- BaNbPO<sub>2</sub> (space group P4/mmm): MACE-MPA-0 (machine-learned potential) c<sub>44</sub> 34.42 GPa, Hill-averaged Poisson ratio 0.307, longitudinal sound velocity v<sub>l</sub> (polycrystalline) 5.687 km/s, polycrystalline transverse sound velocity 2.999 km/s, elastic Debye temperature θ<sub>D</sub> 383.6 K
- α-cristobalite SiO<sub>2</sub> (space group P4<sub>1</sub>2<sub>1</sub>2): SevenNet-l3i5 (machine-learned potential) c<sub>44</sub> 71.74 GPa [experiment: C44 67.2 GPa (single crystal, Brillouin scattering)]
- face-centered cubic Co: PBE c<sub>44</sub> 149.7 GPa, maximum local spin moment 1.755 μB, polycrystalline transverse sound velocity 3.419 km/s, elastic Debye temperature θ<sub>D</sub> 512.4 K [experiment: C44 92 GPa (298 K), Debye temperature 410 K (cubic); Co (P63/mmc): transverse speed of sound 3.1 km/s (293 K); Co (cubic close-packed (fcc), nanocrystalline, Fm-3m): ordered moment 1.8 μB (film, 21.6 nm, for Co, 300 K, SQUID magnetometry)]
- LaMg<sub>2</sub>Al<sub>3</sub> (space group P6/mmm): MACE-MPA-0 (machine-learned potential) c<sub>44</sub> 36.81 GPa, Hill-averaged Poisson ratio 0.227, longitudinal sound velocity v<sub>l</sub> (polycrystalline) 5.581 km/s, polycrystalline transverse sound velocity 3.316 km/s, elastic Debye temperature θ<sub>D</sub> 392.8 K